## Ni6GeAs (P4/mmm)
rev-vdW-DF2 results
volume: 11 Å³/atom

## RuNb$_2$ (#164)
DFT-HSE06 results
volume: 16 Å³/atom

## KAu (P-6m2)
DFT (LDA) results
volume: 32 Å³/atom

## AlAgSiS$_4$ (#82)
DFT-PBEsol results
volume: 21 Å³/atom

## SnAgCuY$_2$ (#6)
DFT-HSE06 results
volume: 23 Å³/atom

## MgOF (#12)
r2SCAN+D3(BJ) results
volume: 10 Å³/atom

## Zn$_2$BeMgTe$_4$ (#160), under biaxial strain of -0.8% in the (10$\bar{1}$0) plane
DFT-r2SCAN results
volume: 28 Å³/atom

## LaAu5 (P4/mmm)
MS2 results
volume: 20 Å³/atom

## MnBaCs$_2$Br$_6$ (#164)
r2SCAN+rVV10 results
volume: 40 Å³/atom

## Sn$_5$Ge$_2$Si$_3$ (#44), under biaxial strain of -1.6% in the (100) plane
DFT-HSE06 results
volume: 27 Å³/atom

## Ag$_2$SiSe$_3$ (#36)
DFT-HSE06 results
volume: 25 Å³/atom

## AgBa2Br5 (C2/c)
DFT-PBEsol results
volume: 31 Å³/atom

## Ag$_2$B$_2$SSe$_3$ (#5)
DFT-PBEsol results
volume: 18 Å³/atom

## 3R-copper(I) aluminate
DFT-r2SCAN results
volume: 10 Å³/atom
measured: volume = 10.04 Å³/atom (diffraction)

## BaNi2Cu3 (P6/mmm)
DFT-PBEsol results
volume: 15 Å³/atom

## Ru$_2$Nb (#194)
DFT-PBEsol results
volume: 15 Å³/atom